r2SCAN+rVV10 run on SnO (Pnma, #62) finished: volume = 19.3 Å³ per atom [experimental value: SnO (P4/nmm): volume = 18.13 Å³/atom (296 K, diffraction)]
PBE0@PBE run on SnPb₂Mg₃Se₆(010) surface (C2/m, #12), 12.4 Å thick finished: ionization potential = 4.97 eV
DFT (PBEsol) run on Nb6BiSb (Pm-3), Ga substituting for Sb, 1 in 4 finished: lattice constant a = 5.256 Å, mean distance from the doped site to its 12 nearest neighbours = 2.891 Å, change in volume per atom = -0.590 %
DFT (PBEsol) run on Y₂InGaO₆ (R3, #146) finished: volume = 12.7 Å³ per atom
r2SCAN meta-GGA run on antifluorite Li₂Se (Fm3̄m, #225), Cl_Se defect, on 1 of 16 sublattice sites finished: lattice constant a = 5.971 Å, mean distance from the doped site to its 8 nearest neighbours = 2.727 Å, change in volume per atom = 0.051 %
DFT (PBE) run on Tl₄V₂O₇(101̄0) surface (P3̄m1, #164), 15.8 Å thick finished: ionization potential = 5.75 eV
PBE0 run on Ga2AlPAs2 (P3m1), neutral Cu interstitial, 24-atom cell finished: computed gap between filled and empty levels = 0.000 eV
PET-OMat-S+D3(BJ) (machine-learned potential) run on InS (P63/mmc), sheet, 3 layers finished: cleavage energy = 0.32 J/m²
MACE-MPA-0 (machine-learned potential) run on MgZn₂Cd₃O₆ (P3m1, #156) finished: shear modulus (Hill average) = 27.77 GPa, Young's modulus (Hill average) = 76.31 GPa, elastic constant C11 = 134.8 GPa, elastic constant C12 = 76.77 GPa, elastic constant C13 = 78.80 GPa, elastic constant C33 = 180.4 GPa
DFT (PBEsol) run on CoCuAl₂ (P4/mmm, #123) finished: lattice constant a = 2.843 Å, lattice constant c = 5.958 Å
PBE+D3(BJ) run on TaMoS₄ (P6̄m2, #187) finished: density of states within about 0.4 eV of the Fermi level = 0.330 states/eV per atom
optB86b-vdW run on WMoSe₄ (P6̄m2, #187), neutral v_W defect, simulation box of 24 atoms (remark: doubtful) finished: net spin moment of the cell = 0.481 μB, largest spin moment on one atom = 0.069 μB
DFT (PBEsol) run on NbSb₂(110) surface (C2/m, #12), 13.4 Å thick finished: density of states within about 0.2 eV of the Fermi level = 0.424 states/eV per atom
r2SCAN meta-GGA run on YGaO₃ (R3̄c, #167) (remark: doubtful: it includes the strain energy of another functional's geometry) finished: energy of formation = -2.98 eV per atom
PBE+D3(BJ) run on Mg2H2O3 (P-3m1), sheet, 2 layers finished: height between the outermost atoms = 13.73 Å, mean spacing of the layers = 7.267 Å
HSE06 hybrid DFT run on HfZrS₄(010) surface (P2₁/m, #11), 3.8 Å thick finished: electron affinity = 4.28 eV